{"formula": "MgCd2Se3", "sg": "#156", "case": "ordered P3m1 structure with 33% unlike-atom pairs", "xc": "SevenNet-l3i5 (machine-learned potential)", "average volume per atom [Å^3/atom]": 29.0}
{"formula": "Ta2O5", "sg": "Cmmm", "case": "+0.8% uniaxial strain along [010]", "xc": "PBEsol", "E_strain [meV/atom]": 0.689, "stress along the uniaxial loading direction (positive for tension) [GPa]": 2.130}
{"formula": "Pt2TlS3", "sg": "#164", "case": "+1.5% (0001) biaxial strain", "xc": "PBE", "out-of-plane strain normal to (0001) [%]": -2.208}
{"formula": "ordered WS1.25Se0.75", "sg": "#6", "case": "ordered Pm structure with 45% unlike-atom pairs", "xc": "PBE+D3(BJ)", "average volume per atom [Å^3/atom]": 18.4}
{"formula": "Sr2HfNbO6", "sg": "P4/mmm", "xc": "PBE", "DOS within ~0.2 eV of E_F [states/eV per atom]": 0.277}
{"formula": "ordered K0.5Li0.5Te", "sg": "#194", "case": "under an applied pressure of 1 GPa", "xc": "PBE", "volume change [%]": -5.540}
{"formula": "HfZrN", "sg": "#65", "case": "+2% [010] uniaxial strain", "xc": "WC", "DOS within ~0.2 eV of E_F [states/eV per atom]": 0.477}
{"formula": "EuPd2", "sg": "Fd-3m", "xc": "r²SCAN+rVV10", "maximum local spin moment [μB]": 6.533, "measured": "ordered moment = 7 μB (single crystal, for Eu, magnetization)"}
{"formula": "trigonal Te", "sg": "P3121", "xc": "r2SCAN", "remark": "doubtful: it relaxed to a cell whose proportions differ from the given one's by over 8%", "elastic stiffness constant C33 [GPa]": 60.48, "elastic stiffness constant C44 [GPa]": 24.12, "ν (Hill average)": 0.218, "aggregate compressional wave velocity V_P [km/s]": 2.317, "polycrystalline transverse sound velocity [km/s]": 1.391, "Debye temperature from elastic constants [K]": 138.6, "measured": "C33 = 72.2 GPa (trigonal, adiabatic), C44 = 31.2 GPa (trigonal, single crystal), Poisson's ratio = 0.33 (hexagonal), longitudinal speed of sound = 2610 m/s, transverse speed of sound = 1.41 km/s (polycrystal, 98% dense, ultrasonic pulse-echo), Debye temperature = 153 K (low-temperature value)"}
{"formula": "TiSiO4 (titanium orthosilicate)", "sg": "#65", "case": "+0.8% [100] uniaxial strain", "xc": "PBE", "frequency of the lowest Γ-point optical mode (negative values denote imaginary frequencies) [cm^-1]": -75.91}
{"formula": "K6Na8Mn2O9", "sg": "#147", "xc": "r2SCAN", "maximum local spin moment [μB]": 4.390}
{"formula": "ordered AlP0.25As0.75", "sg": "#160", "xc": "GFN1-xTB (tight binding)", "shear modulus (VRH average) [GPa]": 30.14, "Young's modulus (Voigt–Reuss–Hill average) [GPa]": 78.75, "elastic stiffness constant C11 [GPa]": 115.8, "elastic stiffness constant C12 [GPa]": 47.81, "elastic stiffness constant C13 [GPa]": 39.86, "elastic stiffness constant C33 [GPa]": 123.8}
{"formula": "ordered NaTa0.5Nb0.5O3", "sg": "#225", "xc": "PBE0@PBE", "calculated direct band gap [eV]": 4.469}
{"formula": "SnSb2O6", "sg": "R3", "case": "R3 order with 50% unlike pairs", "xc": "r2SCAN", "average volume per atom [Å^3/atom]": 14.9}
{"formula": "BaIn2Al2", "sg": "#44", "xc": "PBEsol", "average volume per atom [Å^3/atom]": 25.8}
{"formula": "KLaHf2O6", "sg": "#225", "xc": "PBE", "calculated direct band gap [eV]": 2.651}
{"formula": "Ga3N2As", "sg": "#44", "xc": "PET-OMat-S (machine-learned potential)", "average volume per atom [Å^3/atom]": 15.0}
{"formula": "GaAlNSb", "sg": "#160", "xc": "r2SCAN", "remark": "doubtful", "DOS within ~0.2 eV of E_F [states/eV per atom]": 0.236, "average Fermi velocity [10⁵ m/s]": 9.628}
{"formula": "rhombohedral BaTiO3", "sg": "R3m", "case": "+1.6% biaxial strain in the (10-10) plane", "xc": "WC", "average volume per atom [Å^3/atom]": 13.1, "measured": "unstrained BaTiO3 (R3m): volume = 12.85 Å³/atom (diffraction)"}
{"formula": "Cr7CdO12", "sg": "Im-3", "xc": "PBE+U", "net magnetization [Bohr magnetons per atom]": 1.00}
{"formula": "BaFe2Ga2O7", "sg": "C2/c", "xc": "PBE+U", "length of lattice vector a [angstrom]": 13.97, "cell parameter along the b axis [angstrom]": 9.602, "lattice parameter c [angstrom]": 5.890, "lattice angle β of the conventional cell [deg]": 105.0}
{"formula": "ordered CuGaS0.5Se1.5", "sg": "#156", "xc": "PBE+D3(BJ)", "formation energy per atom [eV atom⁻¹]": -0.24}
{"formula": "ordered Al0.75Ga0.25Sb", "sg": "#215", "case": "under an applied pressure of 3 GPa", "xc": "PBE+SOC", "calculated direct band gap [eV]": 0.528}
{"formula": "SnSi3CGe3", "sg": "#6", "case": "biaxially strained by +3% in the (001) plane, cell otherwise fixed", "xc": "PBEsol", "DOS within ~0.2 eV of E_F [states/eV per atom]": 0.159, "E_strain [meV/atom]": 18.43, "average in-plane stress (tensile positive) [GPa]": 4.784}